CaCdAl4 (space group F-43m) was studied in GGA-PBEsol (remark: without LO-TO splitting), where its top zone-centre optical mode equals 374 cm⁻¹.
Within LDA, trigonal GeSiSn (space group P3m1) (-1% isotropic strain within the (0001) plane) is found to have a DOS within ~0.2 eV of EF of 0.050 states/eV per atom.
ZrCuSn (space group P63/mmc) was studied in GGA-PBEsol, where its compression modulus equals 125 GPa.
K3AlP2 (space group Ibam) was studied in HSE (remark: without LO-TO splitting), where its top zone-centre optical mode equals 376 cm⁻¹.
FeCu4S4 (space group I-42m) (+2% uniaxial strain along [001]) was studied in GGA-PBEsol, where its total magnetic moment per atom equals 0.44 μ_B/atom.
orthorhombic intermetallic Ti3Mo (space group Immm) was studied in rMS-RPBEl, where its volume per atom equals 16.7 Å³ per atom.
Within GGA-PBEsol, Nb5Cu (space group Cmmm) is found to have a volume per atom of 16.6 Å³ per atom.
trigonal GaIn2P2Sb (space group P3m1) was studied in GGA-PBEsol, where its DOS within ~0.2 eV of EF equals 0.107 states/eV per atom, its Voigt–Reuss–Hill shear modulus equals 26.94 GPa, its polycrystalline Young's modulus (Hill) equals 69.97 GPa, its single-crystal elastic constant C11 equals 93.37 GPa, its single-crystal elastic constant C12 equals 40.75 GPa and its single-crystal elastic constant C13 equals 34.10 GPa.
Within HSE, rhombohedral ordered Ga1.5Al0.5O3 (space group R-3) is found to have a theoretical E_gap of 4.85 eV. Measurements on Ga1.5Al0.5O3 (alloy, monoclinic beta, C2/m) find a band gap of 5.15 eV (film, XPS energy loss onset).
Within GGA-PBEsol, rhombohedral Al2In2NSb3 (space group R3m) is found to have a volume per atom of 26.5 Å³ per atom.
SnSc4Te7 (space group P-3m1) was studied in OFR2, where its mh* (harmonic average over directions) equals 0.507 m₀.
Within GGA-PBEsol, InCdGaF6 (space group P312) is found to have a mh* (harmonic average over directions) of 1.288 m₀, a Voigt–Reuss–Hill shear modulus of 10.29 GPa, a polycrystalline Young's modulus (Hill) of 28.09 GPa, a single-crystal elastic constant C11 of 73.36 GPa and a single-crystal elastic constant C12 of 51.97 GPa.
rhombohedral ordered AlP0.75As0.25 (space group R3m) (-1.5% biaxial (0001) strain at constant perpendicular cell length) was studied in GFN1-xTB (tight binding), where its strain energy equals 5.357 meV atom⁻¹ and its average in-plane normal stress (+ tensile, − compressive) equals -2.767 GPa.
Within GGA-PBEsol, tetragonal Ba2F2Se (space group I4/mmm) is found to have a volume per atom of 23.5 Å³ per atom.
Within r²SCAN, orthorhombic intermetallic YScSn2 (space group Amm2) is found to have a lowest zone-centre optic mode frequency (negative when imaginary) of 72.30 cm⁻¹.
trigonal sodium magnesium silver fluoride NaMgAgF6 (space group P312) was studied in GGA-PBEsol, where its volume per atom equals 13.5 Å³ per atom.
Within r²SCAN, rutile NbO2 (space group P4_2/mnm) (in the unit cell of MoO2) is found to have a lowest zone-centre optic mode frequency (negative when imaginary) of 29.83 cm⁻¹.
Hf2ZrSe4S2 (space group Cm) was studied in r²SCAN, where its electron effective mass equals 0.57 m₀.
cubic magnesium titanium oxide Mg6TiO8 (space group Fm-3m) (+1.5% uniaxial strain parallel to [001]) was studied in LDA, where its theoretical E_gap equals 3.64 eV.
Within HISS, Hf4TaW3Si4 (space group I-42m) is found to have a volume per atom of 16.9 Å³ per atom.
Within r2SCAN+D4, CaThBr6 (space group C2/m) (remark: doubtful) is found to have an electron effective mass of 8.05 m₀.
Within rVV10, rhombohedral gold yttrium telluride AuYTe2 (space group R3m) is found to have a formation energy of -0.69 eV/atom.
LaTiN2 (space group R-3m) was studied in PET-MAD-S 1.6 (machine-learned potential), where its formation energy equals -1.60 eV/atom.
hexagonal molybdenum gallium carbide Mo2GaC (space group P-6m2) was studied in PET-OMAD-S (machine-learned potential), where its Debye temperature from elastic wave velocities equals 515.4 K.
Within PET-MAD-S 1.6 (machine-learned potential), ZrGeO4 (space group I41/amd) is found to have a compression modulus of 207 GPa. Measurements on ZrGeO4 (I41/a) find a bulk modulus of 238 GPa (high-pressure angle-dispersive powder X-ray diffraction).
Within PET-MAD-S 1.6 (machine-learned potential), CsRbLi2S2 (space group P4mm) is found to have a volume per atom of 24.9 Å³ per atom.
Within HSE, hexagonal intermetallic Sc3Ir2Sn3 (space group P-62m) is found to have a theoretical E_gap of 0.00 eV.
Within PET-OMat-S+D3(BJ) (machine-learned potential), Mg2VI6 (space group P-31m) is found to have a Voigt–Reuss–Hill shear modulus of 10.15 GPa, a polycrystalline Young's modulus (Hill) of 25.53 GPa, a single-crystal elastic constant C11 of 50.21 GPa, a single-crystal elastic constant C12 of 11.99 GPa, a single-crystal elastic constant C13 of 6.45 GPa and a single-crystal elastic constant C33 of 21.73 GPa.
Within r²SCAN, monoclinic silver copper gallium fluoride Ag2CuGaF6 (space group C2/m) is found to have a mass density of 5.684 g/cm^3, a lattice constant a of 6.733 Å, a length of lattice vector b of 8.550 Å, a cell parameter along the c axis of 4.976 Å and an interaxial angle β in the conventional cell of 109.2 degrees.
tetragonal AgFRaS (space group P4/nmm) was studied in PET-MAD-S 1.6 (machine-learned potential), where its volume per atom equals 23.1 Å³ per atom.
Within AM05, tetragonal intermetallic Au2CuAl (space group P4/mmm) (in the unit cell of Pt2CuAl) is found to have a DOS within ~0.2 eV of EF of 0.279 states/eV per atom and a mean magnitude of the group velocity on the Fermi surface of 10.91 10⁵ m/s.
Li3H3I2ClBr3 (space group Cm) (-0.5% biaxial strain in the (001) plane) was studied in r²SCAN, where its static k value equals 4.9.